Compound & Space group & System & Theory & Remark & Highest optical phonon frequency at Γ [cm^-1] & lab value \\
\hline
chalcopyrite CuBSe2 & - & +1.5% biaxial (001) strain at constant perpendicular cell length & PBEsol & without LO-TO splitting & 564 & - \\
BaMgOPo & P63mc & +1% biaxial strain in the (0001) plane & r2SCAN & without LO-TO splitting & 631 & - \\
tetragonal Mg2SnSe4 & I-42m, No. 121 & at the lattice parameters of Mg2GeSe4 & PBEsol & without LO-TO splitting & 287 & - \\
tetragonal Fr4Na4Te3Se & I4mm, No. 107 & under uniaxial strain of +1% in the [110] direction & PET-MAD-S 1.6 (machine-learned potential) & without LO-TO splitting & 184 & - \\
rhombohedral BaVF6 & R-3m, No. 166 & - & revPBE0 & without LO-TO splitting & 622 & - \\
tetragonal ScPd2Ga & P4/mmm, No. 123 & - & HSE12 & without LO-TO splitting & 269 & - \\
trigonal Hf2Zr3N4 & P-3m1, No. 164 & - & SevenNet-0 (machine-learned potential) & without LO-TO splitting & 524 & - \\
rock-salt CdO & - & - & PBEsol+D3(BJ) & without LO-TO splitting & 273 & highest zone-centre phonon 262 cm⁻¹ (rocksalt, infrared measurements) \\
tetragonal MgNa2SiSe4 & I-42m, No. 121 & at the lattice parameters of MgAg2SiSe4 & PET-OMAD-S (machine-learned potential) & without LO-TO splitting & 435 & - \\
Ag3AsO4 & P-43n & +1% biaxial strain in the (001) plane & r2SCAN & without LO-TO splitting & 771 & - \\
cubic Laves phase TiCo2 & - & (110) biaxial strain, ε = +2% & MEAM (force field) & without LO-TO splitting & 382 & - \\
tetragonal Cs2KZrOH5 & I4mm, No. 107 & under uniaxial strain of -1% in the [100] direction & PBEsol & without LO-TO splitting & 1452 & - \\
orthorhombic YCoC2 & Amm2, No. 38 & - & PBEsol & without LO-TO splitting & 1323 & - \\
SC16 GaAs & Pa-3 & +0.75% biaxial strain in the (111) plane & CHGNet 0.3.0+D3(BJ) (machine-learned potential) & without LO-TO splitting & 188 & unstrained GaAs (F-43m): highest zone-centre phonon 268.2 cm⁻¹ (far-infrared ellipsometry) \\
In4AlSb3P2 & Cm & +0.5% biaxial strain in the (001) plane & PBEsol & without LO-TO splitting & 400 & - \\
Ag2Ni2AsP & P4mm & - & PET-OMat-S (machine-learned potential) & without LO-TO splitting & 304 & - \\
tetragonal CuHg2GaTe4 & I-42m, No. 121 & - & PBEsol & without LO-TO splitting & 189 & - \\
hexagonal In2O3 & P63/mmc, No. 194 & at a pressure of 6 GPa & SevenNet-l3i5 (machine-learned potential) & without LO-TO splitting & 601 & In2O3 (cubic bixbyite, Ia-3) at ambient pressure: highest zone-centre phonon 628 cm⁻¹ (powder, 300 K, Raman scattering) \\
MgAg2SnS4 & P-42m & - & PET-OMat-S (machine-learned potential) & without LO-TO splitting & 324 & - \\
tetragonal CaLa2Zn & P4/mmm, No. 123 & (100) biaxial strain, ε = +1.6% & r2SCAN & without LO-TO splitting & 129 & - \\
ZnSnBi2 & I-42d & - & HSE06 & without LO-TO splitting & 169 & - \\
trigonal SrZrAu2Zn2 & P-3m1, No. 164 & - & PET-OMAD-S (machine-learned potential) & without LO-TO splitting & 196 & - \\
orthorhombic BaCa2S3 & Immm, No. 71 & - & PBEsol & without LO-TO splitting & 252 & - \\
monoclinic AgAl2O3Br & Cm, No. 8 & - & r2SCAN & without LO-TO splitting & 887 & - \\